DFT results

1. Ge₂LaPt (Immm, No. 71): r²SCAN formation enthalpy -0.99 eV/atom
2. TlSe-type InGaSe2 (I4/mcm): r2SCAN+rVV10 formation enthalpy -0.58 eV/atom
3. Br₄PdRb₂ (I4/mmm, No. 139): r2SCAN+rVV10 formation enthalpy -1.33 eV/atom
4. Ag₂O₄TiZn (C2/m, No. 12): r2SCAN+rVV10 formation enthalpy -1.75 eV/atom
5. O₃Sr₂ (C2/m, No. 12): r2SCAN+rVV10 formation enthalpy -2.48 eV/atom
6. CrO₉SU (P-1, No. 2): r2SCAN+rVV10 formation enthalpy -2.11 eV/atom
7. Be₄KP₃ (P4/mmm, No. 123): r2SCAN+rVV10 formation enthalpy -0.48 eV/atom
8. BeAl2O4 (Fd-3m): r2SCAN+rVV10 formation enthalpy -3.23 eV/atom [measured: BeAl2O4 (Pnma): formation enthalpy = -2301 kJ/mol (298 K, Kubaschewski's thermochemical tables)]
9. PrPt (Pnma, No. 62): r²SCAN formation enthalpy -1.23 eV/atom [measured: PrPt (Cmcm): formation enthalpy = -206.9 kJ/mol (298 K, high temperature calorimetry)]
10. I₃Mg₂ (P-31m, No. 162): r2SCAN+rVV10 formation enthalpy -0.85 eV/atom
11. Cu₂S₃Zr (C2/c, No. 15): r²SCAN formation enthalpy -0.94 eV/atom
12. Na9Li19Si7O28 (P1): r²SCAN formation enthalpy -2.45 eV/atom